Computed values

Mg2ZnO3 (I4/mmm, No. 139), +4.5% [001]/[110] shear strain
functional: rigid-ion Morse (force field)
E_strain: 6.574 meV atom⁻¹
shear stress: 5.004 GPa

WMoSeSTe2 (P3m1, No. 156), -0.8% [11-20] uniaxial strain
functional: rev-vdW-DF2
a-axis lattice constant: 3.380 Å
lattice parameter c: 13.34 Å
theoretical density: 8.171 g cm⁻³
mean distance to the closest neighbouring atom: 2.569 Å
d_min(Mo–first shell): 2.437 Å
first-shell Mo bond distance (max.): 2.729 Å

PbCaHf2O6 (Pmm2, No. 25), at 6 GPa
functional: HSE06@PBE
calculated direct band gap: 4.778 eV

Cs2RbI3 (I4/mmm), -1.5% uniaxial strain along [001]
functional: DFT-PBE
remark: without LO-TO splitting
top zone-centre optical mode: 71 cm-1

Pt5IrGe2Si (Pm, No. 6)
functional: DFT-PBE
electronic density of states near the Fermi level (within about 0.2 eV): 0.436 states/eV per atom

GaAlAsSb (P3m1, No. 156)
functional: DFT-PBE
remark: without LO-TO splitting
top zone-centre optical mode: 310 cm-1

HfSiC2 (P3m1, No. 156)
functional: SevenNet-l3i5 (machine-learned potential)
formation energy from the elements: -0.1 eV atom⁻¹

AlP (R-3m)
functional: DFT-PBEsol
mean atomic volume: 15 Å^3/atom

Li4GeSiTe6 (Cm, No. 8)
functional: DFT-PBE
formation energy from the elements: -0.5 eV atom⁻¹

AlBN2 (Cm, No. 8), (100) biaxial strain, ε∥ = +1.6%, ε⊥ = 0
functional: DFT (LDA)
E_strain: 10.37 meV atom⁻¹
mean in-plane stress (negative in compression): 11.40 GPa

Pb2HfZrO6 (P4/mmm, No. 123)
functional: AM05
calculated band gap Eg: 2.4 eV

BiSbSeTe2, isolated sheet, uniaxial strain of +3.2% in the sheet plane, transverse to the shortest primitive vector
functional: DFT-PBE
remark: doubtful
ionisation energy: 5.3 eV

α-BeCl2 (Ibam)
functional: DFT (LDA)
conduction-band effective mass: 0.37 m₀

AuInSTe (R3m, No. 160), at 1.5 GPa
functional: DFT-PBE
remark: doubtful: the average over energy may be far from the value at the Fermi level itself, and can even change the other way
electronic density of states near the Fermi level (within about 0.2 eV): 0.082 states/eV per atom

beta-AgI (P63mc)
functional: HSEsol
calculated band gap Eg: 2.4 eV
expt.: band gap 2.8 eV

HfGeSi2O8 (Immm, No. 71), cell parameters taken from HfSnSi2O8
functional: DFT-PBEsol
conduction-band effective mass: 0.31 m₀

Ge2SbPTe5 (P3m1, No. 156)
functional: rev-vdW-DF2
theoretical density: 6.147 g cm⁻³
mean distance to the closest neighbouring atom: 2.931 Å
a-axis lattice constant: 4.172 Å
lattice parameter c: 16.78 Å
average of the 6 shortest interatomic distances from the P site: 2.880 Å

Ga5AlN6 (R3, No. 146)
functional: HSE06@PBE
calculated band gap Eg: 3.3 eV

InAlSb2 (R3m, No. 160)
functional: PBE+D3
mean atomic volume: 33 Å^3/atom

SiGe7 (P3m1, No. 156)
functional: DFT-PBEsol
remark: doubtful: the gap is so narrow that the bands may be crossed or inverted
calculated direct band gap: 0.018 eV

LiPdGa2 (Pm-3m, No. 221)
functional: DFT (LDA)
remark: doubtful: it includes the strain energy of another functional's geometry
energy relative to the ordered Fm-3m structure: 77.11 meV atom⁻¹

Cu3Sn (P-6m2, No. 187)
functional: DFT (r2SCAN)
electronic density of states near the Fermi level (within about 0.2 eV): 0.390 states/eV per atom
mean carrier speed at the Fermi energy: 7.882 10⁵ m/s

B2SbAs (P-4m2)
functional: DFT-PBE
G_Hill: 100.1 GPa
VRH Young's modulus: 229.8 GPa
C11: 252.5 GPa
C12: 16.04 GPa
C13: 55.88 GPa

Al2B2N3Sb (Amm2, No. 38), at 4 GPa
functional: PET-OMAD-S (machine-learned potential)
mean atomic volume: 13 Å^3/atom

GaBN2 (R3m, No. 160)
functional: DFT (r2SCAN)
calculated band gap Eg: 3.4 eV

Ba2LaSbO6 (Fm-3m)
functional: MACE-MPA-0+D3(BJ) (machine-learned potential)
relative energy vs. the R-3 polymorph: 8.50 meV atom⁻¹

HfZrTi2Si4 (Pm, No. 6), (010) plane strained biaxially by +2.25%
functional: vdW-DF2
electronic density of states near the Fermi level (within about 0.2 eV): 0.327 states/eV per atom

In3SbSe6, sheet, on the lattice of Bi3SbSe6
functional: HSE03
calculated direct band gap: 1.572 eV

InGaSb2 (Cm, No. 8)
functional: DFT (LDA)
remark: doubtful: it includes the strain energy of another functional's geometry
formation energy from the elements: -0.1 eV atom⁻¹

GaP (Pa-3, No. 205)
functional: DFT (r2SCAN)
incompressibility: 85 GPa
expt.: GaP (F-43m): bulk modulus 89.3 GPa

Y2HfZrO7 (Cm), on the lattice of Y2HfGeO7
functional: DFT-PBE
calculated band gap Eg: 4.5 eV

fluorite CaF2
functional: DFT (LDA)
remark: without LO-TO splitting
top zone-centre optical mode: 339 cm-1
expt.: highest zone-centre phonon 320 cm⁻¹ (fluorite, Raman spectroscopy)